BaMgGa (space group #129), In incorporated on the Mg sublattice (In_Mg), site fraction 1/8
functional: DFT-r2SCAN
a: 4.753 angstrom
lattice parameter c: 8.097 angstrom
⟨d_NN⟩ (dopant site, 4-fold coordination): 2.887 angstrom
relative variation of the volume per atom: -0.179 %

wurtzite ZnO (space group P63mc)
functional: DFT-PBEsol
a: 3.230 angstrom
lattice parameter c: 5.214 angstrom
experimental value: a = 3.252, c = 5.203 Å

TaV₅C₄ (space group #12)
functional: DFT-r2SCAN
a: 12.82 angstrom
lattice parameter b: 2.959 angstrom
lattice parameter c: 5.934 angstrom
ρ: 7.428 g/cm3
mean distance to the closest neighbouring atom: 2.030 angstrom
∠(a, c) of the conventional cell: 106.1 degrees

Mg2CoAs2O8 (space group P-1)
functional: DFT-PBEsol
a: 5.131 angstrom
lattice parameter b: 5.300 angstrom
lattice parameter c: 6.637 angstrom
ρ: 4.060 g/cm3
mean distance to the closest neighbouring atom: 1.768 angstrom
mean separation ⟨d⟩ between magnesium and its 5 closest neighbors: 2.037 angstrom

AuAlS₂ (space group #15)
functional: DFT-HSE06
a: 14.49 angstrom
lattice parameter b: 3.554 angstrom
lattice parameter c: 6.174 angstrom
ρ: 6.299 g/cm3
mean distance to the closest neighbouring atom: 2.337 angstrom
∠(a, c) of the conventional cell: 107.2 degrees

V₃B₂ (space group #127), Ni incorporated on the vanadium sublattice (Ni_V) (12-fold site), dopant: Ni, 16.7%
functional: DFT-r2SCAN
a: 5.608 angstrom
lattice parameter c: 3.029 angstrom
⟨d_NN⟩ (dopant site, 12-fold coordination): 2.460 angstrom
relative variation of the volume per atom: -2.505 %

Sc3GaO (space group Pm-3m), S substituting for O, 1 in 7
functional: DFT-r2SCAN
a: 4.394 angstrom
⟨d_NN⟩ (dopant site, 6-fold coordination): 2.336 angstrom
relative variation of the volume per atom: 4.042 %

γ-nickel orthosilicate, Li incorporated on the Si sublattice (Li_Si), site fraction 1/4
functional: DFT-PBEsol
a: 8.038 angstrom
⟨d_NN⟩ (dopant site, 4-fold coordination): 1.970 angstrom
relative variation of the volume per atom: 0.700 %

Cu₂ZnGeTe₄ (space group #82), P incorporated on the Cu sublattice (P_Cu) (site 2 of 2), dopant: P, 12.5%
functional: DFT-r2SCAN
a: 6.124 angstrom
lattice parameter c: 11.93 angstrom
⟨d_NN⟩ (dopant site, 4-fold coordination): 2.725 angstrom
relative variation of the volume per atom: 2.828 %

CdSiPAs (space group I212121)
functional: DFT-HSE06
a: 5.758 angstrom
lattice parameter b: 5.838 angstrom
lattice parameter c: 10.71 angstrom
ρ: 4.546 g/cm3
mean distance to the closest neighbouring atom: 2.366 angstrom
mean separation ⟨d⟩ between phosphorus and its 2 closest neighbors: 2.261 angstrom

K4InBr5 (space group I4/m), S substituting for Br (next to 2 In and 4 K), 1 in 20
functional: DFT-r2SCAN
a: 10.40 angstrom
lattice parameter c: 6.572 angstrom
⟨d_NN⟩ (dopant site, 6-fold coordination): 3.055 angstrom
relative variation of the volume per atom: -1.735 %

Pt₄S₄SeTe₃ (space group #8)
functional: DFT-PBEsol
a: 10.24 angstrom
lattice parameter b: 7.516 angstrom
lattice parameter c: 8.258 angstrom

Pd₃Au₂Cu₃ (space group #47)
functional: DFT-r2SCAN
a: 3.714 angstrom
lattice parameter b: 3.948 angstrom
lattice parameter c: 7.833 angstrom

ScTl2SbTe4 (space group P2/m), Hg substituting for Sb, 1 in 4
functional: DFT-r2SCAN
a: 7.644 angstrom
lattice parameter b: 4.336 angstrom
lattice parameter c: 8.283 angstrom
⟨d_NN⟩ (dopant site, 6-fold coordination): 3.072 angstrom
relative variation of the volume per atom: -1.438 %

Nb4AlC3 (space group P63/mmc), Mg substituting for Al, 16.7% Mg
functional: DFT-r2SCAN
a: 3.143 angstrom
lattice parameter c: 24.40 angstrom
⟨d_NN⟩ (dopant site, 12-fold coordination): 3.053 angstrom
relative variation of the volume per atom: 0.625 %

powellite (calcium molybdate), Pd incorporated on the Mo sublattice (Pd_Mo), site fraction 1/4
functional: DFT-r2SCAN
a: 5.225 angstrom
lattice parameter c: 11.45 angstrom
⟨d_NN⟩ (dopant site, 4-fold coordination): 1.827 angstrom
relative variation of the volume per atom: 0.056 %